DFT results

PBE run on NdPt5 (space group P6/mmm, hexagonal), +1% uniaxial strain along [0001] finished: unit-cell parameter a = 5.399 Å, c = 4.477 Å, mass density = 16.45 g/cm^3, average nearest-neighbor distance = 2.778 Å, shortest center-to-vertex distance in the Nd coordination polyhedron = 3.117 Å, longest Nd–neighbour distance in the first coordination sphere = 3.507 Å; vs measured: unstrained NdPt5 (P6/mmm): a = 5.35, c = 4.39 Å (quoted from Pearson's handbooks)
PET-OMAD-S (machine-learned potential) run on InAlPAs (space group P3m1, trigonal) finished: mean atomic volume = 24 Å^3/atom
r2SCAN run on nisbite (NiSb2) finished: unit-cell parameter a = 5.212 Å, cell parameter along the b axis = 6.310 Å, c = 3.855 Å, mass density = 7.916 g/cm^3, average nearest-neighbor distance = 2.540 Å, shortest center-to-vertex distance in the Sb coordination polyhedron = 2.540 Å; vs measured: a = 5.184, b = 6.318, c = 3.481 Å (diffraction, on the paper's own axes), density 8.01 g/cm³ (marcasite, from X-ray cell)
SevenNet-l3i5 (machine-learned potential) run on LiNbBr3 (space group P63/mmc) (remark: doubtful: it relaxed to a cell whose proportions differ from the given one's by over 8%) finished: lowest Γ-point phonon frequency excluding acoustic modes (imaginary reported as negative) = -164.5 cm⁻¹
PBE+U run on Cr3CoS4Br4, nanosheet finished: max. atomic spin moment ms = 3.103 μ_B
PET-OMat-S (machine-learned potential) run on NbVN2 (space group P-6) finished: bulk modulus K = 321 GPa
PBE run on TaMo2ReS8 (space group P3m1, trigonal) finished: density of states within about 0.4 eV of the Fermi energy = 0.369 states/eV per atom, spin polarisation near the Fermi level = 6.00 %, max. atomic spin moment ms = 0.217 μ_B
HSE06@PBE run on GeBi2Sb2Te7 (space group P3m1, trigonal) (remark: doubtful: the step to a band edge, which was taken from another method's bands, may not hold here) finished: computed electronic band gap = 0.5 eV
HSE06 run on AlInO3 (space group R-3c, rhombohedral) finished: computed minimum direct band gap = 3.774 eV
LDA (VWN)+SOC run on δ-WN finished: density of states within about 0.2 eV of the Fermi energy = 0.521 states/eV per atom, Fermi-surface average of vF = 6.685 10⁵ m/s
B3LYP run on wurtzite AlN (space group P63mc) finished: computed electronic band gap = 6.0 eV; vs measured: band gap 6.2 eV (wurtzite, 298 K)
PBEsol run on LiGaGe (space group P63mc), -2% biaxial strain in the (0001) plane (remark: doubtful) finished: density of states within about 0.2 eV of the Fermi energy = 0.061 states/eV per atom
r2SCAN run on YNiBO4 (space group Pnma) finished: net magnetization = 0.0 Bohr magnetons per atom
PBEsol run on TlGaSSe, nanosheet (remark: doubtful) finished: E_vac − E_VBM = 5.0 eV
LAK run on TaSiCSn (space group Pmm2) finished: density of states within about 0.2 eV of the Fermi energy = 0.525 states/eV per atom
SevenNet-l3i5 (machine-learned potential) run on OsFeSb3As (space group Pm, monoclinic), +3% uniaxial strain along [010], other dimensions held finished: ΔE vs. the undeformed cell = 5.573 meV per atom, stress along the uniaxial loading direction (positive for tension) = 2.890 GPa
PBE+U run on KNaFeF4 (space group I4mm), at 12 GPa finished: max. atomic spin moment ms = 3.594 μ_B
PET-OMAD-S+D3(BJ) (machine-learned potential) run on ZnGeN2 (space group P3m1, trigonal), +1.6% biaxial strain in the (10-10) plane finished: mean atomic volume = 11 Å^3/atom; vs measured: unstrained ZnGeN2 (Pna21): volume 11.40 Å³/atom (diffraction)
PBEsol run on orthorhombic TiNiSi (space group Pnma, orthorhombic) finished: longest Si–neighbour distance in the first coordination sphere = 2.610 Å
PBEsol run on Li2ZrWO6 (space group R3, rhombohedral), -1.5% biaxial strain in the (0001) plane finished: ΔE vs. the undeformed cell = 3.681 meV per atom, average in-plane stress (tensile positive) = -3.330 GPa
vdW-DF-C09 run on Fe4Ni (space group I4/mmm) (remark: doubtful: it includes the strain energy of another functional's geometry) finished: heat of formation = 0.0 eV per atom
PBEsol run on CdZn2As2 (space group P-42m, tetragonal) (remark: doubtful) finished: density of states within about 0.2 eV of the Fermi energy = 0.167 states/eV per atom
MACE-MPA-0+D3(BJ) (machine-learned potential) run on Sn3SiO8 (space group Cmmm, orthorhombic), Pmmm order with 50% unlike pairs finished: energy relative to the Immm ordering = -16.69 meV per atom
PBEsol run on ZnTe (space group R3m, rhombohedral) finished: computed electronic band gap = 1.2 eV; vs measured: ZnTe (zinc blende, F-43m): band gap 2.25 eV